HSE06 gives CdCN2 [C2/m] a calculated VBM–CBM gap of 3.63 eV. LAK predicts that tetragonal barium antimonide Ba2Sb [I4/mmm] (uniaxial strain ε = -1% along [110]) has a calculated VBM–CBM gap of 0.00 eV. B3LYP gives tetragonal magnesium cadmium zinc oxide Mg2CdZnO4 [P4mm] ((001) biaxial strain, ε = -3%) a calculated VBM–CBM gap of 2.08 eV. r2SCAN gives orthorhombic tungsten aluminum oxide WAlO4 [Cmmm] (uniaxial strain ε = -1.5% along [001]) a calculated VBM–CBM gap of 0.00 eV. HISS+SOC gives D022 tantalum trialuminide ((001) biaxial strain, ε = +2%) a calculated VBM–CBM gap of 0.00 eV. In the lab, unstrained TaAl3 (I4/mmm) shows a band gap of 0 eV (metallic, no gap). HSE06 predicts that rhombohedral zirconium palladium nitride Zr2PdN [R-3m] has a calculated VBM–CBM gap of 0.00 eV. HSE06 predicts that tetragonal intermetallic Sr3CaRh4Sn4 [I4mm] has a calculated VBM–CBM gap of 0.00 eV. PBEsol+DMFT gives tetragonal intermetallic LaHfPd2 [P4/mmm] a calculated VBM–CBM gap of 0.00 eV. PBE0 gives rhombohedral rubidium zinc arsenide Rb4ZnAs2 [R-3m] a calculated VBM–CBM gap of 1.86 eV. SCAN predicts that monoclinic Ge2STe [Cm] (biaxially strained by +1.5% in the (100) plane, cell otherwise fixed) has a calculated VBM–CBM gap of 0.55 eV. HSE06 predicts that tetragonal intermetallic MgYSn2 [I4/mmm] has a calculated VBM–CBM gap of 0.00 eV. HISS+SOC predicts that cubic lanthanum lutetium scandium oxide La6LuScO2 [Fm-3m] ((001) biaxial strain, ε = -1%) has a calculated VBM–CBM gap of 0.00 eV. WC predicts that α-tin (uniaxial strain ε = -0.8% along [001]) has a calculated VBM–CBM gap of 0.00 eV. As measured, unstrained Sn (α, Fd-3m) has a band gap of 0.0 eV (300 K). r2SCAN gives ZrRh2Cu [Fm-3m] a calculated VBM–CBM gap of 0.00 eV. HSE06 gives Pd4Ni [I4/mmm] (+2% uniaxial strain along [110], other dimensions held) a calculated VBM–CBM gap of 0.00 eV. r2SCAN-L predicts that hexagonal platinum germanide Pt2Ge [P-62m] (lattice parameters set to Ni2Ge values) has a calculated VBM–CBM gap of 0.00 eV. PBEsol+SOC gives tetragonal hafnium molybdenum antimonide Hf2MoSb [P4/mmm] a calculated VBM–CBM gap of 0.00 eV. HSE06 gives monoclinic Ga2Lu2SiGe3O14 [C2/m] a calculated VBM–CBM gap of 3.50 eV. mBEEF gives tetragonal sodium magnesium thallium fluoride NaMgTlF4 [I4mm] a calculated VBM–CBM gap of 4.20 eV. HSE06 gives trigonal CuAcTeO6 [P312] (applied [11-20]–[0001] shear of +2.4%) a calculated VBM–CBM gap of 2.60 eV. PBEsol predicts that trigonal AlBP2 [P3m1] (uniaxial strain ε = +1% along [11-20]) has a calculated VBM–CBM gap of 0.24 eV. OFR2 gives MgCd2SeTe2 [Imm2] a calculated VBM–CBM gap of 1.25 eV. HSEsol predicts that GeSiO4 [Cmmm] (at 16 GPa) has a calculated VBM–CBM gap of 5.96 eV. HSE06 gives monoclinic AuNa4IBrCl [P2/m] (uniaxially strained by +1.6% along [001], zero transverse strain) a calculated VBM–CBM gap of 2.84 eV. DD-RSH-CAM predicts that scrutinyite-type tin dioxide has a calculated VBM–CBM gap of 4.46 eV. In the lab, SnO2 (Pbcn) shows a band gap of 3.74 eV (film, optical transmission). LDA (VWN) predicts that tetragonal yttrium hafnium niobium germanide YHfNb2Ge2 [P4mm] has a calculated VBM–CBM gap of 0.00 eV. WC gives triclinic intermetallic MoWV8 [P-1] a calculated VBM–CBM gap of 0.00 eV. HSE06 predicts that orthorhombic tellurium dioxide [Fdd2] has a calculated VBM–CBM gap of 4.45 eV. In experiments on TeO2 (amorphous), the optical gap is 3.44 eV. HSEsol predicts that monoclinic intermetallic Ti3Mo5 [C2] has a calculated VBM–CBM gap of 0.00 eV. PBEsol gives Ca3SeC3 [P-6m2] a calculated VBM–CBM gap of 1.07 eV. WC gives triclinic Ba2Te2SeS [P1] (remark: doubtful: the k-mesh, or the interpolation on it, may be too coarse) a calculated VBM–CBM gap of 0.41 eV. HSE06 predicts that PbCd3S4 [Cm] has a calculated VBM–CBM gap of 2.02 eV.